Computed values

According to r²SCAN, tetragonal Cu4Zr3Si6 (I4/mmm) (remark: without LO-TO splitting) has a highest optical phonon frequency at Γ of 509 1/cm.

According to r²SCAN, cubic double perovskite MgSr2TeO6 (Fm-3m) (remark: has imaginary modes; without LO-TO splitting) has a highest optical phonon frequency at Γ of 797 1/cm.

According to r²SCAN, Y3Ag3TiS8 (R-3m) (remark: has imaginary modes; without LO-TO splitting) has a highest optical phonon frequency at Γ of 301 1/cm.

At the r2SCAN+rVV10 level, hexagonal Hg2KO2I (P6222) (remark: without LO-TO splitting) shows a highest optical phonon frequency at Γ of 644 1/cm.

According to r²SCAN, tetragonal Nb4O5 (P42/nmc) (remark: without LO-TO splitting) has a highest optical phonon frequency at Γ of 691 1/cm.

According to r²SCAN, tetragonal GaNi2Zr2Sb (I-42d) (remark: without LO-TO splitting) has a highest optical phonon frequency at Γ of 252 1/cm.

According to r2SCAN+rVV10, monoclinic BiTeS (C2/m) (remark: has imaginary modes; without LO-TO splitting) has a highest optical phonon frequency at Γ of 275 1/cm.

According to r²SCAN, MgHgZn2S4 (I-42m) (remark: without LO-TO splitting) has a highest optical phonon frequency at Γ of 375 1/cm.

At the r²SCAN level, magnesite (MgCO3) (R-3c) (remark: without LO-TO splitting) shows a highest optical phonon frequency at Γ of 1458 1/cm. Experimentally, it has a highest zone-centre phonon of 1446 cm⁻¹ (single crystal, Raman).

According to r²SCAN, Lu2MoO6 (I41/acd) (remark: has imaginary modes; without LO-TO splitting) has a highest optical phonon frequency at Γ of 911 1/cm.

At the r²SCAN level, trigonal GaAgSrF6 (P-31c) (remark: has imaginary modes; without LO-TO splitting) shows a highest optical phonon frequency at Γ of 527 1/cm.

At the r²SCAN level, triclinic LaO2 (P-1) (remark: without LO-TO splitting) shows a highest optical phonon frequency at Γ of 1170 1/cm.

At the r²SCAN level, SrAl2Sb2O7 (R32) (remark: without LO-TO splitting) shows a highest optical phonon frequency at Γ of 981 1/cm.

At the r2SCAN+rVV10 level, monoclinic NbS4 (C2/c) (remark: without LO-TO splitting) shows a highest optical phonon frequency at Γ of 536 1/cm.

According to r²SCAN, rhombohedral Cr2BaRb2O8 (R-3m) (remark: has imaginary modes; without LO-TO splitting) has a highest optical phonon frequency at Γ of 947 1/cm.

According to r2SCAN+rVV10, orthorhombic ordered GeTe0.5Se0.5 (Pmc21) (remark: without LO-TO splitting) has a highest optical phonon frequency at Γ of 205 1/cm.

At the r²SCAN level, Hf (P63/mmc) (remark: without LO-TO splitting) shows a highest optical phonon frequency at Γ of 111 1/cm.

At the r2SCAN+U level, triclinic K2Ni(H2P2O7)2·2H2O (P-1) (remark: without LO-TO splitting) shows a highest optical phonon frequency at Γ of 3427 1/cm.

At the r²SCAN level, stillwellite-type lead borophosphate (remark: has imaginary modes; without LO-TO splitting) shows a highest optical phonon frequency at Γ of 1172 1/cm.

At the r2SCAN+rVV10 level, orthorhombic InMgYTe3 (Cmcm) (remark: without LO-TO splitting) shows a highest optical phonon frequency at Γ of 289 1/cm.

At the r2SCAN+U level, triclinic V2Sc2O7 (P-1) (remark: without LO-TO splitting) shows a highest optical phonon frequency at Γ of 809 1/cm.

According to r2SCAN+rVV10, orthorhombic ordered BaTe0.5Se1.5 (Immm) (remark: has imaginary modes; without LO-TO splitting) has a highest optical phonon frequency at Γ of 174 1/cm.

According to r2SCAN+rVV10, monoclinic scandium sesquiselenide (P21/m) (remark: without LO-TO splitting) has a highest optical phonon frequency at Γ of 314 1/cm.

At the r2SCAN+rVV10 level, tetragonal tetrathallium mercury hexaiodide (P4/mnc) (remark: without LO-TO splitting) shows a highest optical phonon frequency at Γ of 174 1/cm.